{"compound": "Be2CuFe", "space_group": "P4/mmm, tetragonal", "system": "ISPIN = 1", "method": "r2SCAN meta-GGA", "volume [Å³ per atom]": 9.1}
{"compound": "AuCsS", "space_group": "Cmcm, orthorhombic", "method": "r2SCAN+rVV10", "volume [Å³ per atom]": 32.2}
{"compound": "defect chalcopyrite HgGa2S4", "space_group": "I-4", "method": "r2SCAN+rVV10", "volume [Å³ per atom]": 22.4, "measured": "volume 22.21 Å³/atom (diffraction)"}
{"compound": "ThOs2Al", "space_group": "R-3m", "method": "GGA-PBEsol", "volume [Å³ per atom]": 17.9}
{"compound": "inverse perovskite PbSr3O", "method": "r2SCAN meta-GGA", "volume [Å³ per atom]": 27.6, "measured": "volume 27.32 Å³/atom (diffraction)"}
{"compound": "BiSbO3", "space_group": "C2, monoclinic", "method": "r2SCAN+rVV10", "volume [Å³ per atom]": 16.6}
{"compound": "GaTiO3I", "space_group": "R-3", "method": "r2SCAN meta-GGA", "volume [Å³ per atom]": 21.4}
{"compound": "SnAs2S", "space_group": "Pm, monoclinic", "method": "r2SCAN+rVV10", "volume [Å³ per atom]": 26.7}
{"compound": "RhNa3Si", "space_group": "P4/mmm, tetragonal", "method": "r2SCAN meta-GGA", "volume [Å³ per atom]": 26.6}
{"compound": "Tl2FeGaSe4", "space_group": "P-4m2", "method": "r2SCAN+rVV10", "volume [Å³ per atom]": 25.4}
{"compound": "SrCaSn6", "space_group": "Fm-3m", "method": "r2SCAN meta-GGA", "volume [Å³ per atom]": 27.5}
{"compound": "Os3TcZr4", "space_group": "Im-3m, cubic", "method": "r2SCAN meta-GGA", "volume [Å³ per atom]": 17.5}
{"compound": "Mg3NCl3", "space_group": "Pm-3m, cubic", "method": "r2SCAN+rVV10", "volume [Å³ per atom]": 16.5}
{"compound": "RbICl", "space_group": "I4/mmm", "method": "r2SCAN+rVV10", "volume [Å³ per atom]": 39.1}
{"compound": "Li2CdAl", "space_group": "F-43m", "method": "GGA-PBEsol", "volume [Å³ per atom]": 16.5}
{"compound": "WBe3N4", "space_group": "P63mc, hexagonal", "method": "r2SCAN meta-GGA", "volume [Å³ per atom]": 8.9}
{"compound": "MnLi3OF3", "space_group": "P4/mmm, tetragonal", "method": "r2SCAN+U", "volume [Å³ per atom]": 9.1}
{"compound": "Rh2PtCaO6", "space_group": "C2/m, monoclinic", "method": "r2SCAN meta-GGA", "volume [Å³ per atom]": 13.0}
{"compound": "SnBr2", "space_group": "Pnna, orthorhombic", "method": "r2SCAN+rVV10", "volume [Å³ per atom]": 33.4}
{"compound": "Cu2PtPd", "space_group": "P-6m2, hexagonal", "method": "GGA-PBEsol", "volume [Å³ per atom]": 13.3}
{"compound": "PtSiS", "space_group": "Pmn21", "method": "r2SCAN meta-GGA", "volume [Å³ per atom]": 16.8}
{"compound": "Ag2GaSe2I", "space_group": "I-4m2", "method": "r2SCAN+rVV10", "volume [Å³ per atom]": 27.2}
{"compound": "BaSr", "space_group": "Pm-3m", "method": "r2SCAN meta-GGA", "volume [Å³ per atom]": 60.6}
{"compound": "CuTe2I", "space_group": "P21/c, monoclinic", "method": "r2SCAN+rVV10", "volume [Å³ per atom]": 31.4, "measured": "volume 30.99 Å³/atom (diffraction)"}